DFT results

TiWN2 [Pmm2]
functional: PBE
cell volume per atom: 10 Å^3/atom

monoclinic ordered SnS1.25Se0.75 [No. 8], ε_biax = -3% in the (100) plane
functional: LDA
cell volume per atom: 23 Å^3/atom

rhombohedral Cd1 Mg2 O4 Zn1 [No. 166]
functional: MACE-MPA-0 (machine-learned potential)
cell volume per atom: 11 Å^3/atom

linnaeite (Co3S4)
functional: PBE
cell volume per atom: 14 Å^3/atom
measured: volume 14.84 Å³/atom (diffraction)

cubic Ir1 Mo2 [No. 225]
functional: MACE-MPA-0 (machine-learned potential)
cell volume per atom: 18 Å^3/atom

rhombohedral Fe3 Y1 [No. 166]
functional: r²SCAN
cell volume per atom: 16 Å^3/atom

cubic Hg1 Li1 Mg2 [No. 225]
functional: r²SCAN
cell volume per atom: 19 Å^3/atom

TaTiAl6 [C2/m]
functional: PBEsol
cell volume per atom: 16 Å^3/atom

cubic Cu2 O1 [No. 224], ε_biax = +1.5% in the (001) plane
functional: PBE
cell volume per atom: 13 Å^3/atom
measured: unstrained Cu2 O1 (Pn-3m): volume 12.96 Å³/atom (diffraction)

CoZnO2 [Cm], -2% biaxial strain in the (001) plane
functional: MACE-MPA-0 (machine-learned potential)
cell volume per atom: 12 Å^3/atom

PtNiSi [F-43m]
functional: PBEsol
cell volume per atom: 14 Å^3/atom

rhombohedral BiAlO3, ε_biax = -1.5% in the (0001) plane
functional: r2SCAN+D4
cell volume per atom: 11 Å^3/atom

tetragonal Nb1 O5 W1 [No. 107]
functional: SevenNet-l3i5 (machine-learned potential)
cell volume per atom: 19 Å^3/atom

monoclinic In1 Pd2 Sr2 [No. 15], ε_biax = +1.5% in the (100) plane
functional: PBEsol
cell volume per atom: 25 Å^3/atom
measured: unstrained In1 Pd2 Sr2 (C2/c): volume 25.54 Å³/atom (diffraction)

trigonal Ge6 Si1 Sn5 [No. 156]
functional: LDA
cell volume per atom: 26 Å^3/atom

tetragonal Ba1 Cu2 Se2 [No. 139]
functional: PET-OMat-S (machine-learned potential)
cell volume per atom: 22 Å^3/atom
measured: volume 21.52 Å³/atom (diffraction)

trigonal Al3 O6 Sc1 [No. 164], ε_biax = -1% in the (0001) plane
functional: PBEsol
cell volume per atom: 10 Å^3/atom

trigonal S1 Se5 Sn3 [No. 156], ε_biax = +2% in the (0001) plane
functional: SevenNet-0+D3(BJ) (machine-learned potential)
cell volume per atom: 25 Å^3/atom

PdNi [R-3m], +0.75% biaxial strain in the (0001) plane
functional: CHGNet 0.3.0 (machine-learned potential)
cell volume per atom: 14 Å^3/atom

orthorhombic Au1 Ni1 Sn2 Tl2 [No. 33]
functional: PBE
cell volume per atom: 24 Å^3/atom

tetragonal Cs1 Nb2 O7 Tl1 [No. 123], 2 GPa
functional: PBEsol
cell volume per atom: 15 Å^3/atom

monoclinic P2 Pt1 Se6 Sn1 [No. 5], +0.5% [001] uniaxial strain
functional: rev-vdW-DF2
cell volume per atom: 26 Å^3/atom

trigonal Fe2 Mn1 Ni9 [No. 164], ε_biax = -1.5% in the (0001) plane
functional: PBEsol
cell volume per atom: 10 Å^3/atom

orthorhombic Se [No. 51]
functional: r2SCAN+D3(BJ)
cell volume per atom: 24 Å^3/atom
measured: Se (P21/c): volume 28.47 Å³/atom (173 K, diffraction)

orthorhombic Al1 B1 N1 Sb1 [No. 25], 9 GPa
functional: LDA
cell volume per atom: 13 Å^3/atom

trigonal Se1 Sn3 Te2 [No. 164], ε_biax = -0.75% in the (0001) plane
functional: PBE
cell volume per atom: 31 Å^3/atom

monoclinic Al1 Ga1 In1 P3 [No. 8]
functional: PET-MAD-S 1.6 (machine-learned potential)
cell volume per atom: 22 Å^3/atom

γ-Si3N4 [Fd-3m], +2.4% biaxial strain in the (001) plane
functional: PET-OMat-S+D3(BJ) (machine-learned potential)
cell volume per atom: 9 Å^3/atom
measured: unstrained Si3N4 (P63/m): volume 10.40 Å³/atom (295 K, diffraction)

cubic Ni1 W2 [No. 225]
functional: PBEsol
cell volume per atom: 16 Å^3/atom

orthorhombic CsPbBr3, -1% [100] uniaxial strain
functional: MACE-MPA-0+D3(BJ) (machine-learned potential)
cell volume per atom: 38 Å^3/atom
measured: unstrained CsPbBr3 (Pnma): volume 39.83 Å³/atom (diffraction)

orthorhombic Cr3 Mo1 O12 [No. 65]
functional: PET-OMat-S (machine-learned potential)
cell volume per atom: 13 Å^3/atom

tetragonal La1 Ni2 Si2 [No. 139]
functional: PBEsol
cell volume per atom: 16 Å^3/atom